Simulation summary

1. trigonal RbCuInF6 [P312, no. 149]: DFT-HSE06 calculated band gap 0.00 eV
2. 6H-silicon carbide: DFT-r2SCAN cell volume per atom 10.3 Å^3/atom [expt.: volume = 10.36 Å³/atom (6-layer polytype, diffraction)]
3. trigonal Li2TeCl6 [P-31c, no. 163]: r2SCAN+D3(BJ) electron effective mass m* 1.67 m₀
4. ScMn2In4 [I4/mmm]: DFT-r2SCAN net magnetic moment μ 1.00 μB/atom
5. cubic tungsten [Fd-3m, no. 227], +1.5% biaxial strain in the (001) plane: DFT (LDA) DOS within ~0.2 eV of E_F 1.274 states/eV per atom, energy difference ΔE with respect to the unstrained lattice 3.133 meV per atom, mean in-plane stress (negative in compression) 2.402 GPa
6. tetragonal Sc3Ni2Ag [P4/mmm, no. 123], +2.4% biaxial strain in the (100) plane: DFT-PBEsol DOS within ~0.2 eV of E_F 0.756 states/eV per atom, energy difference ΔE with respect to the unstrained lattice 7.439 meV per atom, mean in-plane stress (negative in compression) 3.140 GPa
7. quartz (silicon dioxide) [P3221, no. 154]: DFT-HSE06 calculated band gap 7.71 eV [expt.: band gap = 9.0 eV (quartz, approximate)]
8. cubic Hf2CrMn [Fm-3m, no. 225], -1% uniaxial strain along [111]: DFT (LDA) net magnetic moment μ 0.53 μB/atom
9. monoclinic Cu2ZnSi2 [C2/m, no. 12], +2% biaxial strain in the (001) plane, other dimensions held: DFT-r2SCAN mean NN distance 2.428 Å, minimum distance from Cu to its nearest neighbors 2.400 Å, d_max from Cu to its first coordination shell 2.714 Å
10. triclinic Rh4BiP3S4 [P1, no. 1], P1 order with 42% unlike pairs: DFT-PBEsol ΔE_f -0.66 eV/atom
11. rhombohedral Ti3CrN4 [R-3m, no. 166]: SevenNet-0 (machine-learned potential) (remark: without LO-TO splitting) highest Γ-point phonon frequency 577 cm⁻¹
12. monoclinic MgMnO2 [P21/m, no. 11], +1.5% shear strain between [100] and [010]: DFT-r2SCAN largest on-site spin moment 4.462 μ_B, energy difference ΔE with respect to the unstrained lattice 0.596 meV per atom, shear component of the stress tensor 1.259 GPa
13. ScTa5 [C2/m]: HISS calculated band gap 0.00 eV
14. orthorhombic ZrPd6Ga [Amm2, no. 38], +1.5% biaxial strain in the (001) plane: DFT-r2SCAN a-axis length 7.967 Å, unit-cell parameter b 5.686 Å, cell length c 16.56 Å, crystal density 10.62 g/cm3, mean NN distance 2.732 Å, minimum distance from Pd to its nearest neighbors 2.644 Å
15. tetragonal CaTiIrAl [P4/nmm, no. 129], -0.5% biaxial strain in the (110) plane: PET-OMat-S (machine-learned potential) cell volume per atom 17.4 Å^3/atom
16. tetragonal NiZrGeAs [P4/nmm, no. 129], at 2 GPa: TASK (remark: doubtful: differences from other cells or methods may come from unequal k-meshes, smearings or other settings) DOS within ~0.2 eV of E_F 0.564 states/eV per atom, spin polarization near the Fermi level -54.87 %, largest on-site spin moment 0.283 μ_B